First-principles data

With HSE06+D3(BJ), we obtain for ZrPtS₂Se₂ in P3̄m1 a calculated minimum direct energy gap of 1.028 eV, a polycrystalline shear modulus in the Voigt-Reuss-Hill approximation of 34.66 GPa, an E_VRH of 85.02 GPa, an elastic stiffness c11 of 162.1 GPa, an elastic stiffness c12 of 41.52 GPa and an elastic stiffness c13 of 21.40 GPa. Calculations on Cd4S3Te in Amm2 with LDA (remark: doubtful: the gap is so narrow that the bands may be crossed or inverted) yield a calculated minimum direct energy gap of 0.092 eV. Calculations on ZrMnCoGe in F4̄3m (+3% (001) biaxial strain, out-of-plane dimension fixed) with HSE yield a calculated minimum direct energy gap of 1.429 eV, a strain energy per atom of 33.32 meV atom⁻¹ and an average of the two in-plane principal stresses (tension taken as positive) of 12.35 GPa. With HSE, we obtain for Cu₂InAlSe₄ in I4̄ (biaxial ε∥ = +1.5%, (001) plane) a calculated minimum direct energy gap of 1.451 eV, a strain energy per atom of 2.236 meV atom⁻¹ and an average of the two in-plane principal stresses (tension taken as positive) of 1.000 GPa. Calculations on InSeO₃F in P2₁/m with optB88-vdW yield a calculated minimum direct energy gap of 3.518 eV. With DD-r2SCANH, we obtain for Sc₂ZnSiO₆ in R3 a calculated minimum direct energy gap of 6.970 eV. Calculations on Rb₂TeS₂ in Cmc2₁ (+3% (001) biaxial strain, out-of-plane dimension fixed) with r²SCAN yield a calculated minimum direct energy gap of 1.396 eV. Calculations on Na3Ag2AuF6 in C2/m (+1.6% biaxial strain in the (001) plane) with LDA yield a calculated minimum direct energy gap of 1.951 eV. With HSE, we obtain for Mg₅ZnO₆ in R32 (biaxial ε∥ = +0.5%, (0001) plane) a calculated minimum direct energy gap of 4.390 eV. With PBEsol+U, we obtain for silicon dioxide (SiO₂) in Pnma a calculated minimum direct energy gap of 5.980 eV. Experimentally, SiO2 (P42/mnm) has an optical gap of 8.75 eV (single crystal, 290 K, optical absorption threshold). Calculations on MgIn2Se4 in I-42m with HISS yield a calculated minimum direct energy gap of 2.443 eV. Calculations on Al₃AsSb₂ in P3m1 (biaxial ε∥ = -0.8%, (0001) plane) with HSE yield a calculated minimum direct energy gap of 1.150 eV.